DFT results

Q: What does DFT (PBEsol) give for rutile nickel(II) fluoride [P42/mnm]?
A: The computed band gap is 1.09 eV.
As measured, it has a band gap of 9.0 eV.

Task: estimate the DFT (PBE) result for SnRb4O4 [P-1] (uniaxially strained by +3% along [100]).
Answer: computed band gap 2.19 eV

Q: What does B3PW91 give for PbTe [P63/mmc] (-1.5% biaxial strain in the (0001) plane) (remark: doubtful: the run may have ended in a false, metastable or unconverged electronic or spin state)?
A: The computed band gap is 0.62 eV.
Experimentally, unstrained PbTe (phase not stated) has a band gap of 0.32 eV (290 K, direct, at L point).

Task: estimate the AM05 result for Al3As2Sb [I-4m2] (uniaxially strained by +1.5% along [001]).
Answer: computed band gap 1.11 eV

Q: What does DFT (PBE) give for Li4ZrO4 (lithium orthozirconate) [Cmcm]?
A: The computed band gap is 4.51 eV.

Task: estimate the revPBE result for B2 HfRu [Pm-3m].
Answer: computed band gap 0.00 eV

Task: estimate the HSE06@PBE result for a sheet of SnSiS2Se2 (-1.2% biaxial strain in its plane).
Answer: computed band gap 0.80 eV

Task: estimate the PBE+D3(BJ) result for 1T-hafnium disulphide (uniaxially strained by -1% along [11-20]).
Answer: computed band gap 0.81 eV
Experimentally, unstrained HfS2 (1T octahedral layered, P-3m1) has a band gap of 1.96 eV.

Q: What does DFT (PBEsol) give for PbAgAuPd [R-3m] (external pressure of 5 GPa)?
A: The computed band gap is 0.00 eV.

Task: estimate the r2SCAN meta-GGA result for InB5N3P3 [Amm2].
Answer: computed band gap 0.00 eV

Task: estimate the HSEsol result for ThO2 [Fm-3m] (+5.4% shear strain between [001] and [110]).
Answer: computed band gap 6.04 eV
Measurements on unstrained ThO2 (Fm-3m) find a band gap of 5.75 eV.

Task: estimate the B3LYP result for SnGeO4 [P2/c] (-2.4% biaxial strain in the (100) plane).
Answer: computed band gap 4.12 eV

Q: What does HSE06@PBE give for AlGe2TaO6 [P4/mmm] (external pressure of 5 GPa)?
A: The computed band gap is 2.36 eV.

Q: What does LDA+U give for ordered BaZr0.5Ti0.5O3 [Amm2]?
A: The computed band gap is 2.88 eV.
Experimentally, BaZr0.5Ti0.5O3 (alloy, Pm-3m) has a band gap of 3.3 eV (diffuse reflectance).

Q: What does HSE06@PBE give for h-magnesia (biaxially strained by -2.4% in the (11-20) plane, cell otherwise fixed)?
A: The computed band gap is 5.16 eV.
Experimentally, unstrained MgO (magnesia, Fm-3m) has a band gap of 7.8 eV.

Q: What does HSE06@PBE give for Zn2SiO4 (zinc silicate) [I-42d]?
A: The computed band gap is 4.46 eV.
Experimentally, Zn2SiO4 (willemite, R-3) has a band gap of 5.4 eV.

Task: estimate the HSE06 hybrid DFT result for Ruddlesden-Popper HfSr2O4.
Answer: computed band gap 5.22 eV

Q: What does GW (G₀W₀@PBE) give for Li2CaGeO4 (lithium calcium germanate) [I-42m] (biaxial ε∥ = -1%, (001) plane)?
A: The computed band gap is 6.77 eV.

Task: estimate the r2SCAN+rVV10 result for ordered Sc0.5Al0.5N [R-3m].
Answer: computed band gap 0.90 eV

Q: What does r2SCAN meta-GGA give for AlBaGe [P-6m2]?
A: The computed band gap is 0.00 eV.
In experiments on it, the band gap is 0 eV (a metal, no gap).

Task: estimate the vdW-DF-C09 result for PdCo4Fe5 [P4/mmm] (biaxial ε∥ = -2%, (001) plane).
Answer: computed band gap 0.00 eV

Task: estimate the DFT (PBEsol) result for ordered Ge2.5Si0.5C [R3m] (biaxial ε∥ = -1%, (0001) plane).
Answer: computed band gap 0.00 eV

Q: What does HSEsol give for ordered WSe1.5Te0.5 [Pmn21]?
A: The computed band gap is 1.30 eV.

Q: What does DFT (PBE) give for rhombohedral perovskite LAO (uniaxially strained by +2.25% along [11-20])?
A: The computed band gap is 3.74 eV.
When unstrained LaAlO3 (perovskite, R-3c) is measured, the band gap is 5.6 eV.

Q: What does RPBE give for Sn2NiCu2Ag3 [Amm2]?
A: The computed band gap is 0.00 eV.

Task: estimate the B3LYP result for Cd2AgCCl [P4/mmm].
Answer: computed band gap 1.91 eV

Q: What does GW (G₀W₀@PBE) give for 1T-HfSe2 [P-3m1] (+0.8% biaxial strain in the (0001) plane)?
A: The computed band gap is 0.99 eV.
Measurements on unstrained HfSe2 (P-3m1) find a band gap of 1.1 eV.

Q: What does HSE03 give for HfCl4 (hafnium tetrachloride) [P2/c]?
A: The computed band gap is 4.96 eV.

Task: estimate the HSE06 hybrid DFT result for YSc4GaN6 [C2].
Answer: computed band gap 1.58 eV

Q: What does B3PW91 give for zinc-blende gallium antimonide [F-43m]?
A: The computed band gap is 0.62 eV.
In experiments on GaSb (F-43m), the band gap is 0.72 eV (cubic, 300 K).

Task: estimate the HSE06 hybrid DFT result for an atomically thin sheet of ordered PbS0.5Se0.5.
Answer: computed band gap 1.89 eV

Task: estimate the RPBE result for ordered Ta0.5Nb0.5P [Pmm2] (Pmm2 atomic arrangement with 25% mixed pairs).
Answer: computed band gap 0.00 eV